Simulation summary

At the PET-OMAD-S (machine-learned potential) level, intermetallic Hf2CuGa2 [P4/mbm, no. 127] shows an average volume per atom of 16.8 Å^3/atom. At the MS-B86bl level, Nb3Si2 [P4/mbm] shows an average volume per atom of 15.8 Å^3/atom. At the r2SCAN50 level, the cesium nickel chloride Cs2NiCl5 [I4mm, no. 107] shows an average volume per atom of 33.2 Å^3/atom. According to WC, PoSe3 [Im-3m] has an average volume per atom of 26.1 Å^3/atom. According to PET-OMAD-S+D3(BJ) (machine-learned potential), NaLi2Ca6N3Te3 [C2/m, no. 12] has an average volume per atom of 19.3 Å^3/atom. As measured, In2W3O12 (Pbcn) has a volume of 18.38 Å³/atom (diffraction). At the r2SCAN+D3(BJ) level, In2W3O12 [Pbcn] shows an average volume per atom of 18.3 Å^3/atom. According to MACE-MPA-0 (machine-learned potential), Rh6Zn5B [Immm] has an average volume per atom of 13.2 Å^3/atom. According to MEAM (force field), intermetallic Ni6Mn5Fe [C2/m, no. 12] has an average volume per atom of 11.7 Å^3/atom.